Calculated properties

According to hybrid DFT (HSE06), triclinic CuTaB₂O₆ (P1̄, no. 2) has a theoretical Eg (direct) of 3.47 eV, a mass per unit volume of 5.26 g/cm^3 and an energy relative to the most stable decomposition products of 104 meV per atom.
According to a learned potential, on a structure that the potential relaxed and DFT didn't, triclinic Na₆Si₂O₇ (P1̄, no. 2) has a V_MLIP (MLIP-relaxed geometry, not DFT-relaxed) of 13.64 Å³ per atom, a ΔEf with both energy and relaxation from an ML potential instead of DFT of -2.439 eV/atom and a MLIP energy above competing phases (MLIP-relaxed structure, no DFT relaxation) of 60 meV per atom. In experiments on Na6Si2O7 (phase not stated), the formation enthalpy is -3583 kJ/mol (298 K).
At the DFT (r2SCAN) level, rhombohedral Eu₂HCl₄ (R3̄m, no. 166) shows a magnetic moment of 2.00 Bohr magnetons per atom.
According to r²SCAN+U fit to orders, Monte Carlo, rhombohedral FeMnLaSrO₆ (R3, no. 146) (transition: Curie) has a Curie temperature TC by total-energy mapping of 158 K.
At the r²SCAN+rVV10 level, rhombohedral FeCdBr₄ (R3̄m, no. 166) shows a V/N of 26.9 Å³ per atom.
According to DFT (PBE), monoclinic Pt₃Ni₄Nb₂Ti (Cm, no. 8) has a DOS asymmetry about the Fermi level (excess of states just below over just above) of -23 % and a smaller of the densities of states just below and just above the Fermi level of 0.47 per eV per atom.
At the r²SCAN+U level, FeBr2 (C2/m) shows a V/N of 27.1 Å³ per atom. In the lab, FeBr2 (P-3m1) shows a volume of 25.63 Å³/atom (293 K, diffraction).
At the DFT (r2SCAN) level, monoclinic CuLaS₂ (P2₁/c, no. 14) shows a magnetic moment of 0.00 Bohr magnetons per atom.
According to r²SCAN0, BaF2 (P4/nmm) has a theoretical Eg of 9.58 eV. In experiments on BaF2 (Fm-3m), the band gap is 10.5 eV.
At the the RPA on formation and cohesion (on PBEsol's orbitals) level, rhombohedral AlLaO₃ shows a compound formation energy from RPA total energies of -3.57 eV/atom. As measured, AlLaO3 (R-3c) has a formation enthalpy of -3588 kJ/mol for La2Al2O6 (298 K).
At the DFT (r2SCAN) level, tetragonal Ga₂CoMn (I4/mmm, no. 139) shows a theoretical Eg of 0.00 eV.
At the vdW-DF-cx level, orthorhombic SmSCl (Pmmn, no. 59) shows a V/N of 27.4 Å³ per atom.
According to DFT (r2SCAN), triclinic C₃HS₅Cl (P1, no. 1) has a V/N of 19.7 Å³ per atom.
At the DFT (r2SCAN) level, cubic Mg₂BaF₆ (Fd3̄m, no. 227) shows a V/N of 13.8 Å³ per atom.
According to hybrid DFT (HSE06), pyrite-type MnSe₂ (Pa3̄, no. 205) has a theoretical Eg of 1.54 eV.
According to r²SCAN+rVV10, hexagonal LaHBr₂ (P6₃/mmc, no. 194) has a V/N of 25.5 Å³ per atom.